TlBr [P-6m2] by PBE -> theoretical density 4.44 g/cm3, energy relative to the most stable decomposition products 67 meV atom⁻¹, cohesive energy of the solid 2.51 eV per atom; vs experiment: TlBr (Pm-3m): cohesive energy = 111.5 kcal/mol (experimental atomization energy per formula unit); TlBr (cubic, Pm-3m): density = 7.5 g/cm³
monoclinic Sr2ScPaO6 [P2_1/c, monoclinic] by PBE -> net magnetization 0.00 Bohr magnetons per atom
RbBeVO4 [F-43m] by r²SCAN -> average volume per atom 16.0 A^3/atom
Pb$_{2}$YF$_{7}$ [C2/c, #15] by r2SCANh -> calculated smallest direct gap 5.85 eV, calculated band gap in the presence of spin-orbit coupling 5.39 eV, theoretical density 7.50 g/cm3, energy relative to the most stable decomposition products 25 meV atom⁻¹
Bi$_{4}$Te$_{3}$S$_{3}$ [R3m, #160] by HSE06 -> calculated bandgap 0.75 eV; vs experiment: Bi2Te1.5S1.5 (alloy, R-3m): band gap = 0.2 eV (ARPES at 10-80 K)
orthorhombic TiReO4 [Cmmm, orthorhombic] by r²SCAN -> theoretical density 7.63 g/cm3, energy relative to the most stable decomposition products 84 meV atom⁻¹, cohesive energy of the solid 6.33 eV per atom, DOS at E$_{F}$ 0.02 per eV per atom
Sr2NH [R-3m] by r2SCANh -> calculated bandgap 2.72 eV
NaLaTe$_{4}$ [P4/nbm, #125] by r²SCAN -> net magnetization 0.00 Bohr magnetons per atom
YCr$_{2}$Si$_{2}$ [I4/mmm, #139] by PBE -> average volume per atom 16.3 A^3/atom
CdSnSeBr$_{2}$ [Cmcm, #63] by G0W0 with the Wannier-Mott model (from r2SCAN) (remark: with the Wannier-Mott model standing in for that equation, estimated for the indirect exciton, with the direct one at 3.14 eV) -> calculated G0W0+BSE optical gap 3.02 eV
Cs$_{3}$ScSiS$_{5}$ [C2/m, #12] by HSE06 -> formation energy from the elements -1.48 eV per atom
Ba3PoO6 [P21/c] by r2SCANh -> calculated bandgap 3.23 eV
orthorhombic KFeBr3 [Pnma, orthorhombic] by r2SCAN+U -> average volume per atom 28.2 A^3/atom
beta-PrZnPO [R-3m] by PBE -> formation energy from the elements -1.79 eV per atom
Ba$_{2}$BiO [I4/mcm, #140] by PBE -> average volume per atom 34.0 A^3/atom
NbRe2B [Cmcm] by r²SCAN -> formation energy from the elements -0.44 eV per atom
Sr4FeO5 [Cmcm] by r2SCAN+U -> formation energy from the elements -2.72 eV per atom
HoPt4Au2Tl [I4/mmm] by vdW-DF3-opt2 -> formation energy from the elements -0.48 eV per atom
uranium(IV) oxide [Fm-3m, #225] by r2SCAN+U -> modulus of elasticity in shear 86.7 GPa, E-modulus 228 GPa; vs experiment: shear modulus = 87.6 GPa (298 K, isotropic average from single-crystal elastic constants), Young's modulus = 221 GPa (isotropic average of measured elastic constants)
beta-lead difluoride by r²SCAN -> modulus of elasticity in shear 25 GPa, E-modulus 67 GPa; vs experiment: shear modulus = 22.97 GPa (fluorite, 300 K, Hill average of single-crystal elastic constants, ultrasonic pulse), Young's modulus = 60.6 GPa (β)
CsCl-type TiBe by PBE -> theoretical density 3.75 g/cm3, energy relative to the most stable decomposition products 3 meV atom⁻¹, cohesive energy of the solid 4.65 eV per atom, DOS at E$_{F}$ 0.24 per eV per atom
Ag2MnPdF6 [P4/mmm] by r2SCAN+U -> theoretical density 5.64 g/cm3, energy relative to the most stable decomposition products 128 meV atom⁻¹
Na2ZnO2 [Ibam], compare: structure by LDA -> volume in the local-density approximation 12.47 A^3/atom, LDA-calculated formation enthalpy ΔH$_{f}$ at 0 K -1.559 eV per atom; vs experiment: Na2ZnO2 (phase not stated): formation enthalpy = -188 kcal/mol (298 K)
HfSnS$_{3}$ [Pnma, #62] by r²SCAN -> net magnetization 0.00 Bohr magnetons per atom